First-principles data

We ran PBEsol on tetragonal BiCeTe (P4/nmm) (-4.5% (100) biaxial strain) and found that its spin polarization near EF is 85.14 %, its highest spin moment of any atom is 0.649 Bohr magnetons, its strain energy is 34.80 meV per atom and its mean biaxial stress (tension positive) is -4.428 GPa.

When Y2ZrIr3 (P4/mmm) is calculated with LDA, the formation energy is -0.84 eV atom⁻¹.

In the lab, Ti2Sn (P63/mmc) shows a volume of 17.81 Å³/atom (diffraction). When Ti2Sn (P63/mmc) is calculated with MACE-MPA-0 (machine-learned potential), the cell volume per atom is 18.2 A^3/atom.

We ran GLLB-SC on orthorhombic Zn3PbSSe3 (Pmm2) (uniaxially strained by +1% along [010]) and found that its theoretical energy band gap is 1.39 eV.

We ran r2SCAN on hexagonal ScSb (P6_3/mmc) (initial structure: NiAs type) and found that its DOS within ~0.2 eV of EF is 0.188 states/eV per atom, its average electron speed at the Fermi level is 4.916 10⁵ m/s, its Voigt–Reuss–Hill shear modulus is 43.63 GPa, its VRH Young's modulus is 108.5 GPa, its E − E_rocksalt is 2.73 meV per atom and its Poisson's ratio (Voigt–Reuss–Hill average) is 0.243.

We ran rVV10 on tetragonal CHN (I4mm) (1 GPa) and found that its theoretical lowest direct band-gap energy E_dir is 6.117 eV.

When monoclinic Al2NP (Cm) is calculated with PBEsol, the cell volume per atom is 14.7 A^3/atom.

We ran r2SCAN on Ca6W2N6O (R-3) (at 3 GPa) and found that its cell volume per atom is 15.8 A^3/atom.

We ran PBEsol on KBi2 (Fd-3m) and found that its cell volume per atom is 34.7 A^3/atom.

When stannite-type CdCu2SiTe4 (-3% (100) biaxial strain) is calculated with MACE-MPA-0 (machine-learned potential), the strain energy is 8.606 meV per atom and the mean biaxial stress (tension positive) is -1.605 GPa.

When HfCuPb (Pnma) (-1% biaxial strain in the (100) plane) is calculated with r2SCAN, the DOS within ~0.4 eV of EF is 0.494 states/eV per atom, the strain energy is 1.954 meV per atom and the mean biaxial stress (tension positive) is -1.582 GPa.

When AlCoSe3 (Cmc21) (on the lattice of FeCoSe3) is calculated with PBEsol, the theoretical energy band gap is 0.00 eV.

We ran SOGGA11-X on Li2Al2SeS3 (Fmm2) (P1 order with 67% unlike pairs) and found that its theoretical energy band gap is 5.70 eV.

When tetragonal SnGe9Si2 (P-4m2) is calculated with PET-OMAD-S (machine-learned potential) (remark: without LO-TO splitting), the top zone-centre optical mode is 381 cm-1.

When Nb2WCo4Ag (Pmmm) is calculated with TM (remark: doubtful: it includes the strain energy of another functional's geometry), the formation energy is 0.17 eV atom⁻¹.

We ran HSE06 on Mg2CdZnS4 (P3m1) (P3m1 order with 40% unlike pairs) and found that its relative energy taking the P3m1 atomic ordering with 20% unlike-species pairs as zero is 0.005 meV per atom.